Calculated properties

Compound	Space group	System	Method	Remark	Result	experiment
rutile hafnium dioxide	-	-	GW (G0W0 from PBE)	-	computed energy gap 5.69 eV	HfO2 (phase not stated): band gap = 5.6 eV (approximate, gate dielectric)
Sn₇Si₅	C2	-	optB88-vdW	-	volume per atom 29.7 A^3/atom	-
Nb₂SSe₃	-	free-standing 2D crystal	r²SCAN	-	N(E) within ~0.2 eV of E_F 0.727 states/eV per atom	-
hexagonal moly disilicide	-	-	GGA-PBE	-	a 4.617 Å; lattice parameter c 6.613 Å; density 6.206 g/cm^3; average nearest-neighbor distance 2.571 Å; min. Si–1NN distance 2.565 Å; longest Si bond length in the first coordination shell 2.687 Å	a = 4.596, c = 6.55 Å (CrSi2 type, hexagonal, 300 K), density = 6.29 g/cm³ (C40, hexagonal, X-ray)
Zn₃MgTe₄	Pmm2	-	PBE+D3(BJ)	-	average electron effective mass 0.11 m0	-
SnGe	P3m1	-3.6% uniaxial strain along [0001]	GGA-PBEsol	-	computed energy gap 0.00 eV	-
Al₉WTi₂	P4/mmm	-1.6% uniaxial strain along [001]	PET-OMat-S (machine-learned potential)	-	volume per atom 15.6 A^3/atom	-
Ni₇Pd	Pmmm	+1.5% biaxial strain in the (001) plane	LDA	-	computed energy gap 0.00 eV	-
WMoB4	R-3m	+1.5% biaxial strain in the (10-10) plane	LDA	-	N(E) within ~0.4 eV of E_F 0.294 states/eV per atom	-
M'-type yttrium orthotantalate	-	-3.6% biaxial strain in the (001) plane	PET-OMat-S (machine-learned potential)	-	strain energy per atom 26.04 meV per atom; mean in-plane stress (negative in compression) -9.909 GPa	-
Ni₄GeSi₃	Pm	-	PET-OMat-S (machine-learned potential)	-	bulk modulus K 156 GPa	-
Heusler Co₂MnGe	-	-	GGA-PBEsol	without LO-TO splitting	highest optical phonon frequency at Γ 277 1/cm	-
In3P2As	P3m1	-	GGA-PBE	-	G_Hill 28.60 GPa; E_VRH 73.12 GPa; second-order elastic constant C11 98.94 GPa; second-order elastic constant C12 36.49 GPa; second-order elastic constant C13 29.61 GPa; second-order elastic constant C33 106.0 GPa	-
WZ indium monophosphide	-	at 3 GPa	GGA-PBE	-	a 4.137 Å; lattice parameter c 6.795 Å; density 4.806 g/cm^3; average nearest-neighbor distance 2.537 Å; mean bond length between the P site and its 4 nearest neighbours 2.539 Å	InP (P63mc): a = 4.142, c = 6.801 Å (nanostructure, X-ray diffraction); InP (cubic -43m, F-43m) at ambient pressure: density = 4787 kg/m³
Ga3AlN4	Pm	-1% biaxial strain in the (001) plane	PBE+D3	-	volume per atom 11.3 A^3/atom	-
elemental silicon-II	-	-2.4% uniaxial strain along [110]	GFN1-xTB (tight binding)	-	lowest zone-centre optic mode frequency (negative when imaginary) 137.7 1/cm	-
Sr₂CsAsI₂	P6̄m2	-	GGA-PBEsol	doubtful	mean high-frequency relative permittivity 5.524; n_∞ (orientational average) 2.350	-
B1 zinc(II) sulfide	-	-	GGA-PBE	-	volume per atom 16.7 A^3/atom	ZnS (P63mc): volume = 19.81 Å³/atom (diffraction)
HfSnS₄	-	free-standing 2D crystal	GGA-PBEsol	-	average nearest-neighbor distance 2.537 Å; out-of-plane distance between the outermost atoms 2.922 Å; a 3.609 Å; b 6.336 Å; mean bond length between the Hf site and its 6 nearest neighbours 2.543 Å	-
zirconium(III) nitride	P6₃/mmc	+2.25% biaxial strain in the (10-10) plane	r²SCAN	-	volume per atom 12.5 A^3/atom	unstrained ZrN (Fm-3m): volume = 11.99 Å³/atom (diffraction)
SiSn	I4̄m2	-	GFN1-xTB (tight binding)	-	volume per atom 18.9 A^3/atom	-
Hf2Si3Ge5	I-4m2	-	GGA-PBEsol	-	density 5.622 g/cm^3; average nearest-neighbor distance 2.449 Å; a 3.958 Å; lattice parameter c 30.33 Å; mean bond length between the Hf site and its 4 nearest neighbours 2.629 Å	-
BiNbLi₂Se₆	R3̄	at 6 GPa	WC	-	N(E) within ~0.2 eV of E_F 0.470 states/eV per atom	-
trigonal trimagnesium dibismuthide	-	-	GGA-PBEsol	-	bulk modulus K 40 GPa	bulk modulus = 37 GPa (trigonal CaAl2Si2-type, 300 K, equation of state fit to powder XRD)